DFT results

1. rubidium gold iodide Rb5AuI4 (I4/mmm): r²SCAN+D3(BJ) volume 47.7 Å³ per atom
2. lithium tin arsenide LiSnAs (R-3m), biaxially strained by -1% in the (10-10) plane: PBEsol volume 21.4 Å³ per atom
3. H4PbNCl3 (R3), 8 GPa: MS0 volume 16.1 Å³ per atom
4. Lu2In (P63/mmc): GAM volume 27.9 Å³ per atom
5. HfZrCu2 intermetallic (P4mm): r²SCAN volume 17.0 Å³ per atom
6. Mg2Zn3Al intermetallic (R-3m): HSE06 volume 17.3 Å³ per atom
7. LuAlO3 (R32): PET-OMAD-S (machine-learned potential) volume 10.9 Å³ per atom
8. hexagonal tungsten carbide (P-6m2): OFR2 volume 10.4 Å³ per atom [measured: volume = 10.32 Å³/atom (diffraction)]
9. barium gallium selenide BaGa2Se4 (Cccm): PET-OMat-S (machine-learned potential) volume 30.4 Å³ per atom
10. NbSiAs (P4/nmm), biaxially strained by -3% in the (110) plane: r²SCAN volume 15.4 Å³ per atom [measured: unstrained NbSiAs (P4/nmm): volume = 16.04 Å³/atom (diffraction)]
11. yttrium tungsten oxide Y6WO12 (R-3), biaxially strained by +1.5% in the (11-20) plane: PET-MAD-S 1.6 (machine-learned potential) volume 13.7 Å³ per atom [measured: unstrained Y6WO12 (R-3): volume = 13.48 Å³/atom (diffraction)]
12. ScZrN (P-6m2): HISS+SOC volume 15.8 Å³ per atom
13. hexagonal La2O3 (P-3m1): AM05 volume 16.1 Å³ per atom [measured: La2O3 (Ia-3): volume = 18.62 Å³/atom (diffraction)]
14. yttrium lutetium oxide Y3LuO6 (P3m1): PBEsol volume 13.1 Å³ per atom
15. indium titanium oxide In2Ti2O7 (C2/m): PBEsol volume 13.7 Å³ per atom
16. lanthanum copper tin sulfide LaCuSnS3 (P2_1/m): PBEsol volume 22.8 Å³ per atom
17. In3GaSe3S (R3m): HSE06+D3(BJ) volume 26.3 Å³ per atom
18. zinc nitride ZnN6 (P2_1/c), biaxially strained by +1.5% in the (100) plane: r²SCAN+rVV10 volume 13.6 Å³ per atom
19. cubic perovskite SrWO3: BEEF-vdW volume 13.1 Å³ per atom
20. ZrGeSb (P4/nmm), under uniaxial strain of -1% in the [001] direction: SevenNet-l3i5 (machine-learned potential) volume 21.4 Å³ per atom
21. Tl2PtBr5Cl (I4mm): PET-OMAD-S (machine-learned potential) volume 28.3 Å³ per atom
22. WMoSn intermetallic (I4/mmm), biaxially strained by +1% in the (001) plane: HSE06 volume 18.7 Å³ per atom
23. calcium zinc oxysulfide (CaZnOS) (P6_3mc): HSE06 volume 17.5 Å³ per atom
24. Pd3Zn (Pm-3m), -1.5% biaxial strain in the (001) plane: PBEsol volume 14.1 Å³ per atom